C8H8Cl2CuNO2 (P-1): theory against experiment

Volume
- measured: 11.24 Å³/atom (296 K, diffraction)
- measured: 11.33 Å³/atom (296 K, diffraction)
- calculated, r²SCAN+rVV10: 10.78 Å³/atom